DFT results

| formula | space group | system | method | remark | result | expt. |
|---|---|---|---|---|---|---|
| Nb$_2$As$_3$ | C2/m, No. 12 | on the lattice of W2As3 | rSCAN | doubtful: the average over energy may be far from the value at the Fermi level itself, and can even change the other way | average DOS within approximately ±0.2 eV of the Fermi level 0.447 states/eV per atom | - |
| Cr$_2$WHfN$_4$ | P3m1, No. 156 | -3% biaxial strain in the (0001) plane | SevenNet-l3i5 (machine-learned potential) | - | strain energy 18.99 meV/atom; mean in-plane stress σ$_∥$ (positive = tensile) -11.82 GPa | - |
| Li3Ag | Fm-3m | +1.6% biaxial strain in the (001) plane | r2SCAN | - | V/N 17 Å³/atom | - |
| Hg$_4$S$_2$SeTe | R3m, No. 160 | - | Stillinger-Weber (force field) | - | V/N 28 Å³/atom | - |
| MgZn$_2$O$_3$ | I$\bar{4}$m2, No. 119 | +0.5% biaxial strain in the (100) plane | rigid-ion Morse (force field) | - | V/N 12 Å³/atom | - |
| wurtzite InP | - | +2% uniaxial strain along [0001] | r2SCAN+D4 | - | minimum optical phonon frequency ω$_{min}$ at the Γ point (imaginary modes negative) 55.08 cm⁻¹ | - |
| ordered Cd0.5Hg0.5MnS2 | No. 156 | - | PET-OMat-S (machine-learned potential) | not the ground state | K$_0$ 56 GPa | - |
| cubic ZrN | - | - | PBEsol | - | average DOS within approximately ±0.2 eV of the Fermi level 0.327 states/eV per atom; mean Fermi velocity ⟨v$_F$⟩ 10.35 10⁵ m/s; direction-averaged Drude plasma frequency 8.960 eV; direction-averaged resistivity scaling figure of merit (ρ$_{0λ}$) 6.551 10⁻¹⁶ Ω m² | ZrN (Fm-3m): plasma energy 8.08 eV (film, Drude-Lorentz fit to a published dielectric function) |